At the DFT (r2SCAN) level, RbBiO3 (space group Pm-3m) shows a V/N of 15.3 Å3/atom. According to a constant relaxation time in r²SCAN with spin-orbit coupling, TiRuRhIn (space group R-3m) (temperature: 300, doping: 20) has a CRTA Seebeck coefficient α at an n-type carrier density of 10²⁰ cm⁻³ and 300 K of -7 μV K⁻¹ and a CRTA Seebeck coefficient α at a p-type carrier density of 10²⁰ cm⁻³ and 300 K of -4 μV K⁻¹. According to r²SCAN+rVV10, Tl4HgI2Cl4 (space group P4/mnc) has a V/N of 30.7 Å3/atom. According to HSE06+D3, MoSe2 (molybdenum diselenide) (space group R3m) (remark: without LO-TO splitting) has a highest phonon wavenumber at q = 0 (without LO–TO splitting) of 375 cm-1. Experiment gives MoSe2 (bilayer, P63/mmc) a highest zone-centre phonon of 354 cm⁻¹ (few layers, 2 layers, 4 K, near-resonant Raman). At the r²SCAN+rVV10 level, Gd2SnBr2 (space group P-3m1) shows a ΔE_Q(¹¹⁹Sn) of 0.21 mm/s. According to DFT (r2SCAN), Sr4NiAu (space group P2_1/m) has a density ρ of 4.41 g/cc, an energy relative to competing phases of 44 meV atom⁻¹, an E_coh of 2.81 eV atom⁻¹ and a density of states at the Fermi level of 0.75 per eV per atom. According to DFT (r2SCAN), Ba3SrPb3Si (space group Imm2) has an enthalpy of formation of -0.68 eV atom⁻¹. According to DFT (r2SCAN), LiCuS (space group P4/nmm) has an electronic part of the relative permittivity (ε_el) of 6.58, a lowest zone-centre optical mode frequency of 97 cm-1, a highest zone-centre vibrational frequency including the LO shift of 439 cm-1, a wavenumber of the lowest infrared-active vibration of 100 cm-1 and a birefringence in the static limit of 1.27. At the DFT (r2SCAN) level, PaSb2 (protactinium diantimonide) (space group P4/nmm) shows a density ρ of 9.51 g/cc, an energy relative to competing phases of -119 meV atom⁻¹, an E_coh of 4.45 eV atom⁻¹ and a density of states at the Fermi level of 0.86 per eV per atom. According to hybrid DFT (HSE06), SiBrCl (space group P2_1/m) has a calculated minimum direct band gap of 2.78 eV. At the isotropic Eliashberg theory in PBEsol level, B2 LuHg shows a T_c (isotropic Migdal–Eliashberg) of 0.2 K. At the r²SCAN+rVV10 level, Cs2K8U5O20 (space group I4/mmm) shows an enthalpy of formation of -2.87 eV atom⁻¹. At the linear response in PBEsol level, ScZrN2 (space group P4/mmm) shows a λ of 0.39. According to hybrid DFT (HSE06), RbLiTe (space group P6_3/mmc) has a V/N of 34.2 Å3/atom. According to hybrid DFT (HSE06), Ra3Ga2Se6 (space group C2/c) has a calculated energy band gap of 2.78 eV. At the DFT (r2SCAN) level, RbNbMoO6 (space group Cc) shows a density ρ of 4.30 g/cc, an energy relative to competing phases of -7 meV atom⁻¹ and an E_coh of 5.82 eV atom⁻¹.